Calculated properties

Crystal & Space group & Method & Intrinsic resistivity at 300 K [μΩ-cm] & expt. \\
\hline
Sr2Pt & R-3m & DFT-PBEsol & 21.5 & - \\
orthorhombic Al$_3$Ir$_4$Mg & Cmmm & DFT-r2SCAN & 1.6 & - \\
rock-salt NbC & Fm-3m & DFT-PBEsol & 17.6 & resistivity 19 μΩ cm \\
tetragonal Rh$_2$CsAs$_2$ & I4/mmm & DFT-PBEsol & 22.3 & - \\
cubic PdRhMg$_2$ & Fm$\bar{3}$m & DFT-r2SCAN & 3.9 & - \\
hexagonal Au$_2$Th & P6/mmm & DFT-r2SCAN & 21.6 & - \\
LaNi3Rh2 & Cmmm & DFT-PBEsol & 25.3 & - \\
tetragonal Cd$_3$Ca$_4$H & I$\bar{4}$m2 & DFT-PBEsol & 24.7 & - \\
hexagonal Cu$_3$Pd$_2$Sr & P6/mmm & DFT-PBEsol & 7.3 & - \\
trigonal Sn$_2$CuNi & P$\bar{3}$m1 & DFT-r2SCAN & 6.8 & - \\
tetragonal Co$_2$ThB$_2$ & I4/mmm & DFT-PBEsol & 11.2 & - \\
trigonal Al$_2$GaPt$_2$ & P$\bar{3}$m1 & DFT-r2SCAN & 7.6 & - \\
tetragonal IrRa$_2$H$_4$ & I4/mmm & DFT-r2SCAN & 16.3 & - \\
cubic SnPtMgLi & F$\bar{4}$3m & DFT-r2SCAN & 8.9 & - \\
hexagonal BiPdBa & P$\bar{6}$m2 & DFT-PBEsol & 59.1 & - \\
MoPt2-type VPt2 & Immm & DFT-PBEsol & 13.3 & - \\
Hf3InB & Pm-3m & DFT-PBEsol & 45.9 & - \\
NiPtInSb & P3m1 & DFT-r2SCAN & 10.5 & - \\
AlNb$_2$C MAX phase & - & DFT-r2SCAN & 16.2 & resistivity 39 μΩ cm (295 K) \\
tetragonal Rh$_2$SrB$_2$ & I4/mmm & DFT-PBEsol & 22.7 & - \\
tetragonal NiHf$_2$ & I4/mcm & DFT-PBEsol & 119.6 & - \\
tetragonal SnCd$_2$K$_2$As & P4mm & DFT-r2SCAN & 31.6 & - \\
LaNiAsN & P4/nmm & DFT-r2SCAN & 43.9 & - \\
rock-salt zirconium nitride & - & DFT-PBEsol & 11.1 & resistivity 13.6 μΩ cm (cubic (A1)) \\
cubic RhTcTi$_2$ & Fm$\bar{3}$m & DFT-r2SCAN & 8.9 & - \\
tetragonal Al$_2$RhOs & I4/mmm & DFT-r2SCAN & 3.7 & - \\
tetragonal ZnPt$_2$Li & P4/mmm & DFT-r2SCAN & 4.1 & - \\
tetragonal Al$_5$CoSc & P4/mmm & DFT-r2SCAN & 10.8 & - \\
cubic AlPdMgSc & F$\bar{4}$3m & DFT-r2SCAN & 33.6 & - \\